Simulation summary

formula; symmetry; case; functional; remark; result; experiment
Nb4C3; C2/m; -; r²SCAN-L; -; mean atomic volume 12.6 A^3/atom; -
Li2RuZnC6N6; No. 225; -; MACE-MPA-0 (machine-learned potential); -; lowest optical phonon frequency at Γ (imaginary shown as negative) -57.02 cm⁻¹; -
K2SrSnTe4; I-42m; +1.5% uniaxial strain along [100]; GGA-PBEsol; -; "strain energy E_s 0.690 meV per atom; stress along the uniaxial loading direction (positive for tension) 0.415 GPa"; -
tin monotelluride (SnTe); No. 62; (100) in-plane biaxial strain of -3%; HISS+SOC; -; theoretical band gap 0.00 eV; unstrained SnTe (NaCl type, Fm-3m): band gap 0.18 eV (300 K)
Zr3TeSe2; No. 155; -; HSE; -; theoretical band gap 0.00 eV; -
PdPbF6; No. 166; -; HSE; -; "theoretical lowest direct bandgap 3.585 eV; m_h* (harmonic average over directions) 2.041 m_e"; -
Ca2Cu3; No. 71; -; GGA-PBEsol; -; bulk modulus B 58 GPa; -
Nb4CN3; No. 35; -; rev-vdW-DF2; -; DOS near E_F (about ±0.2 eV) 0.413 states/eV per atom; -
palladium selenate (PdSeO4); No. 15; uniaxially strained by +2.4% along [100]; GGA-PBEsol; -; theoretical lowest direct bandgap 1.475 eV; -
Li4SnSiS6; Cm; -; r²SCAN; -; theoretical lowest direct bandgap 2.902 eV; -
Mg8Ni3Rh; No. 12; -; GGA-PBEsol; -; "DOS near E_F (about ±0.4 eV) 0.452 states/eV per atom; highest Γ-point phonon frequency of the simulation cell 319.8 cm⁻¹; Mg2Rh–Mg2Ni mixing energy (I4/mmm endmembers as reference) 0.958 meV per atom"; -
RuO2; P42/mnm; -; HSE; -; DOS near E_F (about ±0.4 eV) 0.233 states/eV per atom; -
Pt2SeS; No. 69; uniaxially strained by -2.25% along [100]; PET-OMAD-S (machine-learned potential); without LO-TO splitting; highest phonon wavenumber at q = 0 (without LO–TO splitting) 397 cm⁻¹; -
La2CuGeAl6; P4mm; -; GGA-PBEsol; -; bulk modulus B 81 GPa; -
KNaZn2P2; No. 164; -; SOGGA; -; E_form -0.37 eV per atom; -
2H-molybdenum ditelluride; -; strained +3% in shear between [1-100] and [0001]; r²SCAN+rVV10; -; "strain energy E_s 1.285 meV per atom; shear stress 0.519 GPa"; -
Ba2AsCl; R-3m; -; GGA-PBEsol; -; E_form -1.73 eV per atom; -
AuSbAs; No. 156; -; PET-OMAD-S (machine-learned potential); without LO-TO splitting; highest phonon wavenumber at q = 0 (without LO–TO splitting) 141 cm⁻¹; -
InAlSTe; No. 6; (001) in-plane biaxial strain of +0.5%; GGA-PBEsol; -; "lowest optical phonon frequency at Γ (imaginary shown as negative) 38.52 cm⁻¹; average high-frequency dielectric constant 13.15; zero-frequency electronic refractive index (directional average) 3.626"; -
potassium azide (KN3); No. 123; -; HSE; -; mean atomic volume 17.9 A^3/atom; KN3 (I4/mcm): volume 16.62 Å³/atom (diffraction)
Zr4PdAu; P4/mmm; -; HSE; -; bulk modulus B 128 GPa; -
CsBiS2; R3m; -; SCAN; -; effective mass of electrons 0.25 m_e; -
Mg6AgZn; I4/mmm; -; r²SCAN; -; "mass per unit volume 3.289 g/cc; mean nearest-neighbour (NN) spacing 2.909 Å; unit-cell parameter a 4.647 Å; length of lattice vector c 14.92 Å; mean bond length between the Ag site and its 8 nearest neighbours 2.834 Å"; -
In5GaP5As; P3m1; -; r²SCAN; -; E_form -0.37 eV per atom; -